Simulation summary

* rhombohedral Ba$_2$GdBiO$_6$ [R$\bar{3}$]: DFT-PBE V/N 17 Å³ per atom
* rhombohedral AuBa2N [R-3m], start: r²SCAN: GW (G0W0 from r²SCAN) calculated bandgap energy 0.9 eV
* rhombohedral Hf$_3$Pt$_4$ [R$\bar{3}$]: DFT-r2SCAN magnetic moment 0.0 Bohr magnetons per atom
* calcite-type VBO$_3$ [R$\bar{3}$c], start: HSE06: DFT (HSE06) HSE06 starting-point band gap for G0W0 2.83 eV
* Tl2AlF5 [Cmcm]: DFT-r2SCAN V/N 18 Å³ per atom [measured: volume = 19.32 Å³/atom (diffraction)]
* monoclinic Rb$_3$VO$_4$ [Cc]: DFT-HSE06 calculated bandgap energy 5.6 eV
* rhombohedral SrLaMgRuO6 [#146]: DFT-r2SCAN V/N 12 Å³ per atom
* tetragonal Nb$_2$MoB$_2$ [P4/mbm]: DFT-PBE magnetic moment 0.0 Bohr magnetons per atom
* trigonal KMnCrCl$_6$ [P312]: DFT-PBE magnetic moment 0.2 Bohr magnetons per atom
* monoclinic NaLi$_5$B$_2$N$_4$ [P2$_1$]: DFT-r2SCAN V/N 10 Å³ per atom
* monoclinic As$_2$Se$_2$S [Cm]: HSE06+D3 calculated minimum direct band gap 0.97 eV, crystallographic density D$_x$ 4.84 g/cm3, decomposition energy ΔE$_d$ (compound minus competing phases) 48 meV per atom
* Tl2ThF6 [Pccm]: DFT-r2SCAN calculated bandgap energy 4.1 eV
* tetragonal YFe$_4$Pt$_2$ [P4$_2$/mnm]: DFT-r2SCAN V/N 16 Å³ per atom
* tetragonal SrSnN$_2$ [I$\bar{4}$2d]: DFT-HSE06 V/N 17 Å³ per atom
* tetragonal EuCr$_2$Os$_4$Si$_2$ [I4/mmm]: DFT-r2SCAN crystallographic density D$_x$ 12.93 g/cm3, decomposition energy ΔE$_d$ (compound minus competing phases) 87 meV per atom, E$_{coh}$ 5.93 eV atom⁻¹, Fermi-level density of states 0.83 per eV per atom
* SmRu2 [Fd-3m]: DFT-PBE shear modulus 20.4 GPa, Young modulus 59 GPa